Co3Ag [Pmmm], biaxially strained by +3% in the (001) plane, cell otherwise fixed by r2SCAN -> electronic density of states near the Fermi level (within about 0.2 eV) 0.846 states/eV per atom, mean carrier speed at the Fermi energy 3.600 10⁵ m/s, spin polarisation near the Fermi level -68.90 %, maximum site-projected spin moment 2.006 Bohr magnetons
CaLaNi2O6 [Fm-3m] by MACE-MPA-0 (machine-learned potential) -> G_VRH 69.94 GPa, Hill-averaged Young's modulus 178.5 GPa, elastic stiffness constant C11 221.2 GPa, elastic stiffness constant C12 88.75 GPa, elastic stiffness constant C44 72.54 GPa, VRH Poisson's ratio 0.276
beta-CdP2 [P43212] by PBE -> volume 23.8 Å³ per atom; vs measured: volume = 23.04 Å³/atom (diffraction)
ZnPt2In3 [R3m] by WC -> calculated band gap E_g 0.00 eV
MgCdZnO3 [P-3m1], P-3m1 atomic arrangement with 0% mixed pairs by PBEsol -> calculated density 6.476 g cm⁻³, mean NN distance 2.168 angstrom, lattice parameter a 3.097 angstrom, lattice parameter c 15.44 angstrom
ErNiSb [F-43m] by PBE -> calculated density 8.966 g cm⁻³, mean NN distance 2.755 angstrom, lattice parameter a 6.363 angstrom, mean distance d_avg of the 4 nearest atoms from the Er site 2.755 angstrom; vs measured: a = 6.267 Å (polycrystal, powder X-ray diffraction)
Cs2ZrPCl [P-6m2] by PBEsol -> electronic density of states near the Fermi level (within about 0.2 eV) 1.134 states/eV per atom
LaBiLu2O6 [P-3m1] by LDA -> calculated band gap E_g 1.18 eV
YGa2Al3N6 [P3m1] by PBE -> softest optical mode frequency at q = 0 (negative if unstable) 39.78 cm^-1, mean electronic dielectric constant ε_∞ 5.770, zero-frequency electronic refractive index (directional average) 2.402, birefringence Δn (n_e − n_o) -0.063
Bi2O2Se (bismuth oxyselenide) [I4/mmm] by LDA -> volume 18.3 Å³ per atom; vs measured: volume = 18.49 Å³/atom (diffraction)
In3Se2S [Cm], +2% biaxial strain in the (100) plane, other dimensions held by PBE+D3(BJ) -> mean NN distance 2.613 angstrom, minimum distance from In to its nearest neighbors 2.550 angstrom, maximum first-shell In–neighbour separation r_max 2.812 angstrom
GeSi2O6 [C2], +3% biaxial strain in the (001) plane by PBEsol (remark: doubtful) -> m_h* (harmonic average over directions) 3.304 m_0